DFT results

When Ti$_{3}$Nb$_{2}$Mo (space group P2$_{1}$/m) is calculated with r2SCAN with the coupling to phonons, the electronic specific heat coefficient γ calculated with r2SCAN is 24.47 mJ/(mol K²).
We ran hybrid DFT (HSE06) on Y$_{2}$O$_{2}$(O$_{2}$) (space group C2/m) and found that its largest principal value of the lattice thermal conductivity tensor at 300 K (HSE06, phonon BTE) is 17.87 W m⁻¹ K⁻¹.
When the (10-11) surface of Zn3InAlSe6 (space group R3) is calculated with r2SCAN+rVV10, the specific surface energy is 0.69 J/m2.
When Bi3InTa4O16 (space group P1) is calculated with DFT (r2SCAN) (remark: with spin-orbit coupling), the decomposition energy (negative if stable) is 35 meV/atom.
When hexagonal YGaO$_{3}$ (space group P6$_{3}$cm) is calculated with HSE06, with r2SCAN's spin-orbit correction, the calculated photodiode band gap is 4.74 eV.
We ran DFT (r2SCAN) on ZnAl$_{2}$GeN$_{4}$ (space group Pmn2$_{1}$) and found that its net magnetic moment μ is 0.00 μ_B/atom.
When ScSe$_{2}$ (space group C2/m) is calculated with G0W0 with spin-orbit coupling, the calculated band gap is 1.32 eV.
When Mo3Cr2MnB4 (space group Pm) is calculated with DFT (r2SCAN), the net magnetic moment μ is 0.00 μ_B/atom.
We ran r2SCAN+U on Mn5(AsO4)3Cl (space group P63/m) and found that its maximum atomic magnetic moment μ$_{max}$ is 4.30 μ_B, its magnetization is 0.00 T and its energy gain of the FM state over the most stable alternative spin configuration is -13 meV per magnetic atom.
In the lab, Ag3AuTe2 (I4132) shows a bulk modulus of 52 GPa (cubic petzite, powder, high-pressure XRD). We ran r2SCAN+rVV10 on petzite (Ag3AuTe2) and found that its bulk modulus K is 53 GPa.
We ran hybrid DFT (HSE06) on Y$_{4}$MgS$_{7}$ (space group Cm) and found that its calculated band gap is 1.80 eV.
We ran DFT (r2SCAN) on gamma-yttrium pyrosilicate (space group P2$_{1}$/c) and found that its largest eigenvalue of κ$_{lat}$ (r2SCAN, phonon BTE, T = 300 K) is 6.57 W m⁻¹ K⁻¹.
We ran DFT (r2SCAN) on the Mg$_{2}$CdZn$_{2}$Se$_{5}$ (30$\bar{1}$) surface (space group C2) and found that its ionization potential (IP) is 6.17 eV.
We ran DFT-PBEsol on double perovskite Ca$_{2}$InTaO$_{6}$ and found that its net magnetic moment μ is 0.00 μ_B/atom.
When K$_{2}$Nb$_{3}$Cl$_{9}$ (space group C2/m) is calculated with r2SCAN+rVV10, the net magnetic moment μ is 0.00 μ_B/atom.
When KAlTe$_{2}$ (space group I4/mcm) is calculated with DD-r2SCANH with spin-orbit coupling, the calculated band gap is 2.81 eV.
We ran Boltzmann equation in PET-MAD, on a structure that the potential relaxed and DFT didn't on Ga$_{2}$SiSe (space group I$\bar{4}$2d) (temperature: 300, grain: 20) and found that its orientationally averaged lattice thermal conductivity κ$_{lat}$ with grain-boundary scattering (d = 20 nm, T = 300 K, ML potential, BTE) is 2.68 W m⁻¹ K⁻¹.
We ran DFT (r2SCAN) on the NaGeBO$_{4}$ (100) surface (space group I$\bar{4}$) and found that its specific surface energy is 1.48 J/m2.
We ran Boltzmann equation in r2SCAN, with Be's mass set to 65.4 on Zn$_{3}$BeO$_{4}$ (space group I$\bar{4}$2m) (temperature: 300, grain: 20, mass of: Be, mass: 65.4) and found that its wave-like tunneling fraction of the lattice thermal conductivity at 300 K from the Boltzmann transport equation in r2SCAN with the mass of one element altered is 1.00 %, its 4-phonon to total scattering rate ratio τ$_{4ph}$⁻¹/τ$_{tot}$⁻¹ for heat-carrying modes with one element's mass rescaled (phonon BTE, r2SCAN, 300 K) is 7.0 %, its phonon mean free path at 50% cumulative lattice thermal conductivity at 300 K (BTE, r2SCAN, one element's mass changed) is 130.2 nm, its κ$_{L}$ along a at 300 K (BTE, r2SCAN, one element's mass modified) is 27.80 W m⁻¹ K⁻¹, its b-direction κ$_{ph}$ at 300 K from the Peierls–Boltzmann equation at the r²SCAN level, with one element assigned a different atomic mass is 27.80 W m⁻¹ K⁻¹ and its r²SCAN Boltzmann transport lattice thermal conductivity κ$_{lat}$ along c at 300 K with an artificial mass for one element is 24.91 W m⁻¹ K⁻¹.
In experiments on SiC (hexagonal, P63mc), the mean surface energy is 3 J/m². When the 3C-silicon carbide (331) surface is calculated with DFT (r2SCAN) (remark: may be polar), the specific surface energy is 3.73 J/m2.
When LuSc(BO$_{3}$)$_{2}$ (space group R$\bar{3}$) is calculated with DFT (r2SCAN), the net magnetic moment μ is 0.00 μ_B/atom.
In the lab, MgSiN2 (Pna21) shows a thermal conductivity of 23 W/(m K) (polycrystal, 300 K) and a thermal conductivity of 23 W/(m K) (ceramic, 300 K). When β-NaFeO2-type magnesium silicon nitride (temperature: 300, grain: 1000) is calculated with Boltzmann equation in PET-MAD, on a structure that the potential relaxed and DFT didn't, the κ$_{C}$/(κ$_{P}$ + κ$_{C}$) at 300 K (phonon BTE, ML potential) is 0.66 %, the four-phonon scattering rate normalized to the total rate for heat-carrying phonons at 300 K (BTE with MLP force constants) is 2.5 %, the MFP below which phonons contribute 50% of κ$_{lat}$ at 300 K (ML potential, BTE) is 187.9 nm, the κ$_{ph}$(300 K) along a from Boltzmann transport with a machine-learned force field is 47.38 W m⁻¹ K⁻¹, the lattice thermal conductivity κ$_{b}$ at 300 K from BTE calculations with an ML potential is 51.23 W m⁻¹ K⁻¹ and the c-axis lattice thermal conductivity at 300 K from the Boltzmann transport equation with a machine-learned potential is 51.76 W m⁻¹ K⁻¹.
We ran r2SCAN+rVV10 on Si$_{2}$Se$_{3}$ (space group Pnma) and found that its bulk modulus K is 27 GPa.
When ScTi$_{2}$N (space group Cmmm) is calculated with r2SCAN, for the best-conducting or the mean polarisation (remark: above a zero of ε1 at 0.86 eV that is too damped to count), the lowest plasmon energy ħω_p (highest-conductivity or averaged polarization) is 13.74 eV.